Simulation summary

| Crystal | Symmetry | System | Functional | Workfunction [eV] | observed |
|---|---|---|---|---|---|
| IrPd₂SbTe₂(013) | #62 | - | PBEsol | 4.75 | - |
| Fe3Ga2 | I4/mmm | (110) surface | r²SCAN | 4.77 | - |
| InVRu₂(110) | #225 | - | r²SCAN+rVV10 | 4.61 | - |
| GaCoSc₂(103) | #123 | - | r²SCAN | 3.65 | - |
| LaIr2 | Fd-3m | (111) surface | r²SCAN+rVV10 | 2.93 | - |
| WTaHf₃Si₃N(101̄2) | #162 | - | r²SCAN | 3.66 | - |
| Cu₂Ni₃Sc(100) | #65 | no spin | r²SCAN | 4.39 | - |
| Cu₄S₃(101̄1) | #176 | - | PBEsol | 5.49 | - |
| Ta2NiRhBe2 | Cmcm | (010) surface, no spin | r²SCAN | 4.23 | - |
| Hf2TaW3 | R-3m | (0001) surface | r²SCAN | 3.01 | - |
| Y₂C electride(0001) | #166 | - | r²SCAN+rVV10 | 3.63 | Y2C (R-3m): work function = 2.9 eV (polycrystal, photoelectron spectroscopy) |
| PtBaO₃(101̄0) | #194 | - | r²SCAN | 3.78 | - |
| La₃GeC(103) | #62 | - | r²SCAN | 2.78 | - |
| HfZn | Cmcm | (130) surface | PBEsol | 4.26 | - |
| AlB2-type GdB₂(112̄0) | - | - | r²SCAN | 2.90 | - |
| Ca2Pd6B | Fm-3m | (110) surface | PBEsol | 3.97 | - |